Calculated properties

PET-MAD-S 1.6 (machine-learned potential) gives Pb2SnZnS4 (P4/mmm) an incompressibility of 52 GPa. r2SCAN predicts that Mg3 Se7 Zn4 (R3m) has an incompressibility of 58 GPa. r2SCAN predicts that Ta4 W5 (P-3m1) has an incompressibility of 265 GPa. r2SCAN predicts that Mo1 Ta2 Ti1 (P4/mmm) has an incompressibility of 182 GPa. r2SCAN predicts that monoclinic Nb6C5 (C2/m) has an incompressibility of 248 GPa. MACE-MPA-0 (machine-learned potential) gives HfTi2VN4 (Cm) an incompressibility of 242 GPa. r2SCAN+D3(BJ) gives fcc argon an incompressibility of 3 GPa. Measurements on it find a bulk modulus of 2.65 GPa (low-temperature). PET-MAD-S 1.6 (machine-learned potential) gives Ca1 F6 Hg1 Rb2 (Fm-3m) an incompressibility of 56 GPa. PET-OMAD-S (machine-learned potential) gives Ga1 Pt1 Zr4 (I422) an incompressibility of 116 GPa. WC predicts that silver antimony ditelluride (Amm2) has an incompressibility of 66 GPa. In experiments on AgSbTe2 (Fm-3m), the bulk modulus is 45 GPa. PET-MAD-S 1.6 (machine-learned potential) gives Cd1 Hf1 Rh4 Zn2 (P4/mmm) an incompressibility of 175 GPa. HSE06 predicts that Nb2MoNi (Fm-3m) (remark: doubtful: the cells may be in different spin or electronic states, so their differences needn't come from the stated change) has an incompressibility of 215 GPa. r2SCAN gives Al2 Co1 Sn1 (Cmcm) an incompressibility of 116 GPa. PBEsol predicts that ordered GaSb0.25As0.75 (P6_3mc) has an incompressibility of 63 GPa. SevenNet-l3i5 (machine-learned potential) predicts that Bi2 Ca1 O6 Sn1 (R3) has an incompressibility of 79 GPa. PET-OMAD-S (machine-learned potential) gives BaIn4As2 (C2/m) an incompressibility of 40 GPa. MACE-MPA-0 (machine-learned potential) gives Zr3Ge4 (Cmcm) an incompressibility of 116 GPa. MACE-MPA-0 (machine-learned potential) predicts that C1 La2 Mg2 Sb2 (I4/mmm) has an incompressibility of 62 GPa. SevenNet-0 (machine-learned potential) predicts that Ba4 Cu1 Mn1 Si6 (Fmm2) (remark: not the ground state) has an incompressibility of 45 GPa. SevenNet-0 (machine-learned potential) gives Bi2 O7 Sr2 (C2/m) an incompressibility of 55 GPa. HSE06 predicts that Ca2 Cd1 Ge3 Pt4 (P-4m2) has an incompressibility of 89 GPa. PBEsol gives C1 Cl2 Eu2 N2 (C2/m) an incompressibility of 49 GPa. MACE-MPA-0 (machine-learned potential) gives body-centered cubic elemental lithium an incompressibility of 17 GPa. When it is measured, the bulk modulus is 11.8 GPa (bcc). rVV10 gives Hf1 S3 Se1 V1 (Pm) an incompressibility of 39 GPa.